How well do first-principles methods describe BPN3H9 (P21/c)?

Density: measured: 1.13 g/cm³ (single crystal, X-ray density, X-ray diffraction) | calculated: r²SCAN+rVV10 1.26 g/cm³
Volume: measured: 9.78 Å³/atom (diffraction) | calculated: r²SCAN+rVV10 8.77 Å³/atom